[HSE06] LiCaAs [Pnma]: calculated smallest direct gap = 1.81 eV
[HSE06] MgBeGe2As4 [I-4]: calculated smallest direct gap = 1.51 eV, calculated density = 4.48 g/cc, energy relative to the most stable decomposition products = 46 meV/atom
[HSE06] Al1 N2 Y1 [Pna2₁]: calculated smallest direct gap = 3.61 eV, calculated density = 4.38 g/cc, energy relative to the most stable decomposition products = 181 meV/atom
[HSE06] Cd1 Na2 O8 Sn3 [R-3m]: calculated smallest direct gap = 3.15 eV, calculated density = 5.54 g/cc, energy relative to the most stable decomposition products = 13 meV/atom
[HSE06] Cu1 O6 Sr2 Te1 [I4/m]: calculated smallest direct gap = 3.55 eV
[HSE06] As2 S2 Se1 [P2₁/c]: calculated smallest direct gap = 1.92 eV
[HSEsol] Cu1 O6 V2 [P-1]: calculated smallest direct gap = 3.76 eV, calculated density = 3.86 g/cc, energy relative to the most stable decomposition products = -8 meV/atom
[r²SCAN] NiAs-type MnSe: calculated smallest direct gap = 1.64 eV; vs observed: MnSe (F-43m): band gap 3.4 eV (film)
[r2SCAN+U] Ba1 Cr2 O6 [Cmcm]: calculated smallest direct gap = 2.18 eV, calculated Eg (with SOC) = 2.14 eV
[r2SCANh] Ba4Ta2O9 [P63/m]: calculated smallest direct gap = 5.43 eV, calculated Eg (with SOC) = 5.42 eV, calculated density = 6.62 g/cc, energy relative to the most stable decomposition products = -16 meV/atom
[HSE06] Co1 K6 S4 [P6₃mc]: calculated smallest direct gap = 2.85 eV
[r²SCAN] AgIn2SbTe2 [I-4m2]: calculated smallest direct gap = 0.08 eV
[HSE06] Cd1 P4 Si2 Zn1 [I-4]: calculated smallest direct gap = 2.12 eV, calculated density = 3.69 g/cc, energy relative to the most stable decomposition products = 11 meV/atom
[HSE06] Cu2 Hg1 In2 S5 [Cm]: calculated smallest direct gap = 0.75 eV, calculated Eg (with SOC) = 0.74 eV
[HSE06] As1 H1 Hf1 [P-6m2]: calculated smallest direct gap = 0.25 eV
[HSE06] Al1 Ga1 N2 [P3m1]: calculated smallest direct gap = 4.25 eV